{"compound": "T1-phase sodium niobium oxide", "method": "DFT-r2SCAN", "calculated lowest direct bandgap [eV]": 2.241, "lab value": "NaNbO3 (Pbcm): smallest direct gap = 4.45 eV (295 K, spectroscopic ellipsometry)"}
{"compound": "Cs3BiSbBr9", "space_group": "P3m1", "system": "-1.2% uniaxial strain along [1-100]", "method": "DFT-PBE", "electron effective mass [mₑ]": 0.44}
{"compound": "MgAl₂HfO₆", "space_group": "R32, #155", "method": "DFT-r2SCAN", "calculated band gap [eV]": 4.5}
{"compound": "Pd₂CuIn", "space_group": "P3m1, #156", "method": "PET-MAD-S 1.6 (machine-learned potential)", "V/N [Å^3/atom]": 16}
{"compound": "GeSi₃C₃Sn", "space_group": "P3m1, #156", "system": "+2.4% (11-20) biaxial strain", "method": "GFN1-xTB (tight binding)", "DOS within ~0.2 eV of EF [states/eV per atom]": 0.137, "elastic strain energy [meV/atom]": 14.71, "mean in-plane stress (negative in compression) [GPa]": 6.802}
{"compound": "NBT", "space_group": "P4/mmm, #123", "method": "SevenNet-l3i5 (machine-learned potential)", "enthalpy of formation [eV/atom]": -2.4}
{"compound": "ordered Ge₀.₅Si₀.₅C", "space_group": "P3m1, #156", "system": "+1.2% (11-20) biaxial strain", "method": "GFN1-xTB (tight binding)", "remark": "without LO-TO splitting", "highest optical phonon frequency at Γ [cm^-1]": 685}
{"compound": "Ga5AlN6", "space_group": "Cm", "system": "-3% biaxial strain in the (001) plane", "method": "DFT-PBE", "electron effective mass [mₑ]": 0.20}
{"compound": "LiMnSnO₄", "space_group": "Pmc2₁, #26", "system": "without spin polarization", "method": "revTPSS", "remark": "doubtful: it includes the strain energy of another functional's geometry", "energy referenced to the solution from a ferromagnetic initial guess [meV per Mn atom]": 1333}
{"compound": "In₂AlPAs₂", "space_group": "Cm, #8", "system": "pressure: 2 GPa", "method": "MS2", "electron effective mass [mₑ]": 0.08}
{"compound": "Sr₂CdGeO₅", "space_group": "Pmm2, #25", "system": "in the Ba₂CdGeO₅ lattice", "method": "DFT-r2SCAN", "average nearest-neighbour interatomic distance [angstrom]": 2.101, "average Sr-site bond length (7 nearest neighbors) [angstrom]": 2.740}
{"compound": "Ba3Ti3O8", "space_group": "C2/m", "system": "-1% uniaxial strain along [100]", "method": "DFT-PBE", "V/N [Å^3/atom]": 14}
{"compound": "copper monoselenide", "system": "isolated sheet, in the FeSe lattice", "method": "DFT (LDA)", "lowest Γ-point phonon frequency excluding acoustic modes (imaginary reported as negative) [cm^-1]": 116.3}
{"compound": "Hf₂Zr₃NbN₆", "space_group": "P3m1, #156", "system": "strained +1.2% in shear between [1-100] and [0001]", "method": "DFT-PBEsol", "DOS within ~0.4 eV of EF [states/eV per atom]": 0.285, "elastic strain energy [meV/atom]": 0.696, "τ [GPa]": 1.647}
{"compound": "Sr₂Fe₂OS₂F₂", "space_group": "I4/mmm, #139", "method": "DFT-PBEsol", "remark": "doubtful", "magnetic moment [μB per atom]": 0.7}
{"compound": "InGa2PAs2", "space_group": "P3m1", "system": "+1% uniaxial strain along [11-20]", "method": "DFT-PBE", "average lateral strain [%]": -0.250}
{"compound": "TiNbO₄", "space_group": "I-4m2, #119", "system": "+0.8% axial strain in the [110] direction", "method": "DFT-PBEsol", "V/N [Å^3/atom]": 12}
{"compound": "ZrTaAl4", "space_group": "Imma", "method": "MACE-MPA-0 (machine-learned potential)", "remark": "without LO-TO splitting", "highest optical phonon frequency at Γ [cm^-1]": 333}
{"compound": "Sn₅C₃", "space_group": "P-43m, #215", "method": "PET-MAD-S 1.6 (machine-learned potential)", "K0 [GPa]": 89}
{"compound": "TiMo₃Se₃Te₅", "space_group": "P3m1, #156", "system": "-3% (0001) biaxial strain", "method": "optB88-vdW", "calculated band gap [eV]": 0.0}
{"compound": "HfSi₄Ge₅", "space_group": "Cm, #8", "method": "DFT-PBE", "enthalpy of formation [eV/atom]": 0.2}
{"compound": "cubic BaF2", "space_group": "Fm-3m", "method": "SevenNet-0 (machine-learned potential)", "K0 [GPa]": 62, "lab value": "bulk modulus = 58.4 GPa (298 K, adiabatic, from single-crystal elastic constants, ultrasonic)"}
{"compound": "Cr₂NbN₃", "space_group": "Immm, #71", "method": "MACE-MPA-0 (machine-learned potential)", "lowest Γ-point phonon frequency excluding acoustic modes (imaginary reported as negative) [cm^-1]": -63.53}
{"compound": "InGa2Al3P6", "space_group": "Cm", "method": "HSE06@PBE", "calculated lowest direct bandgap [eV]": 2.424}
{"compound": "Zn₂InGa₃O₈", "space_group": "R-3m, #166", "method": "DFT-PBEsol", "enthalpy of formation [eV/atom]": -1.8}
{"compound": "cubic lithium antimonide", "method": "DFT (LDA)", "K0 [GPa]": 38}
{"compound": "Mn₆GaSn", "space_group": "P-6m2, #187", "method": "PET-OMat-S (machine-learned potential)", "remark": "not the ground state", "stiffness matrix element C44 [GPa]": 51.39, "Poisson's ratio (Voigt–Reuss–Hill average)": 0.246, "longitudinal sound velocity vl (polycrystalline) [km s⁻¹]": 4.220, "aggregate shear-wave velocity VS [km s⁻¹]": 2.449, "θD^el [K]": 342.1}
{"compound": "B2 YZn", "space_group": "Pm-3m", "method": "PW91", "DOS within ~0.2 eV of EF [states/eV per atom]": 1.144, "mean magnitude of the group velocity on the Fermi surface [10⁵ m/s]": 2.977}
{"compound": "AuInSn₃", "space_group": "Cc, #9", "system": "+1% (100) biaxial strain", "method": "DFT (LDA)", "DOS within ~0.2 eV of EF [states/eV per atom]": 0.449}
{"compound": "PbSi₉", "space_group": "R3m, #160", "system": "pressure: 4 GPa", "method": "DFT-PBE", "V/N [Å^3/atom]": 21}
{"compound": "θ-CuGa₂", "method": "DFT (LDA)", "V/N [Å^3/atom]": 15, "lab value": "volume = 15.59 Å³/atom (diffraction)"}
{"compound": "FeCoPdNi", "space_group": "Pmm2, #25", "method": "MACE-MPA-0 (machine-learned potential)", "lowest Γ-point phonon frequency excluding acoustic modes (imaginary reported as negative) [cm^-1]": 88.87}